Computed values

1. K2LiSb (space group F-43m): MVS hole effective mass mh* harmonically averaged over directions 0.567 m_e
2. HfTi2PtS8 (space group C2/m): HSE06 hybrid DFT theoretical energy band gap 1.1 eV
3. TiNbN2 (space group Pmm2): DFT (PBEsol) formation energy from the elements -1.4 eV per atom
4. MgSiO3 ilmenite, uniaxial strain ε = +0.75% along [1-100]: DFT (PBEsol) wavenumber of the lowest-lying optical phonon at the Brillouin zone centre (negative if imaginary) 278.0 cm⁻¹, mean electronic dielectric constant ε∞ 3.210, static refractive index n(0) averaged over directions 1.792; vs lab value: unstrained MgSiO3 (Pbca): electronic permittivity = 2.76 (along a, 60 K, polarised infrared reflectance); unstrained MgSiO3 (phase not stated): refractive index = 1.65 (at 589 nm)
5. double perovskite Cs2NaScBr6 (space group Fm-3m): r2SCAN meta-GGA (remark: without LO-TO splitting) highest Γ-point phonon frequency 241 cm⁻¹
6. MnNi5 (space group Cmmm), under +3.38% shear between [100] and [010]: PBEsol+SOC density of states N(E) averaged over approximately EF ± 0.2 eV 1.185 states/eV per atom, maximum spin magnetic moment on a single atom 3.187 μ_B, magnitude of the largest atomic orbital magnetic moment 0.038 μ_B
7. SrLaPt2Ga2 (space group P-3m1): MACE-MPA-0 (machine-learned potential) Hill shear modulus 19.38 GPa, Hill Young's modulus EH 52.63 GPa, elastic constant C11 114.1 GPa, elastic constant C12 79.53 GPa, elastic constant C13 48.34 GPa, elastic constant C33 53.53 GPa
8. SrCuO6I (space group P312), uniaxial strain ε = -0.75% along [1-100]: PBEsol+DMFT largest screened d-shell local moment in the paramagnetic phase 1.563 μ_B, maximum instantaneous local moment of a d shell 1.656 μ_B
9. PtCu (space group P4/nmm): MS0 formation energy from the elements -0.1 eV per atom
10. LuPt (space group Cmcm): rev-vdW-DF2 cell volume per atom 21 Å^3/atom
11. LaTi2Ni (space group P4/mmm), constrained to the LaSc2Ni lattice: PET-OMat-S (machine-learned potential) (remark: without LO-TO splitting) highest Γ-point phonon frequency 166 cm⁻¹
12. ZnCdSi2As4 (space group I-4): PET-MAD-S 1.6+D3(BJ) (machine-learned potential) bulk elastic modulus 70 GPa
13. In2Si2Te3S3 (space group Cm): HSE06+D3(BJ) (remark: doubtful) hole effective mass mh* harmonically averaged over directions 0.499 m_e
14. AuO (space group P4_2/mmc): MACE-MPA-0 (machine-learned potential) wavenumber of the lowest-lying optical phonon at the Brillouin zone centre (negative if imaginary) 91.93 cm⁻¹
15. NaLiSrSiO4 (space group I-4), (001)-plane biaxial strain: -2%: r2SCAN+D4 cell volume per atom 12 Å^3/atom
16. Zr3NbN4 (space group Pmm2): r2SCAN+D3(BJ)-ATM cell volume per atom 12 Å^3/atom
17. VTe2 (space group R3m): DFT-LDA density of states N(E) averaged over approximately EF ± 0.2 eV 0.619 states/eV per atom, average Fermi velocity 2.116 10⁵ m/s, spin polarization near EF -28.93 %, maximum spin magnetic moment on a single atom 0.747 μ_B
18. BiGa3Te6 (space group R3m), constrained to the BiSb3Te6 lattice: r2SCAN+rVV10 wavenumber of the lowest-lying optical phonon at the Brillouin zone centre (negative if imaginary) -69.54 cm⁻¹
19. RbKMg2As2 (space group P4mm): DFT (PBEsol) wavenumber of the lowest-lying optical phonon at the Brillouin zone centre (negative if imaginary) 78.61 cm⁻¹
20. Na2AcYSe4 (space group P2/m): SevenNet-0 (machine-learned potential) (remark: without LO-TO splitting) highest Γ-point phonon frequency 173 cm⁻¹
21. TaIrSi (space group F-43m): GW (G₀W₀@PBEsol) theoretical minimum direct energy gap 1.981 eV
22. Nb4CN3 (space group Pm): r2SCAN+SOC density of states N(E) averaged over approximately EF ± 0.2 eV 0.409 states/eV per atom
23. Hf6Mo3TlIn2 (space group Cmmm): DFT (PBEsol) density of states N(E) averaged over approximately EF ± 0.4 eV 0.575 states/eV per atom, Hill shear modulus 56.17 GPa, Hill Young's modulus EH 147.8 GPa, highest Γ-point phonon frequency of the simulation cell 208.8 cm⁻¹, formation energy referenced to the P4/mmm phases of Hf2MoIn and Hf2MoTl 1.027 meV/atom, ν_VRH 0.316
24. Co2AgAl2 (space group Cm): HISS (remark: doubtful) cell volume per atom 15 Å^3/atom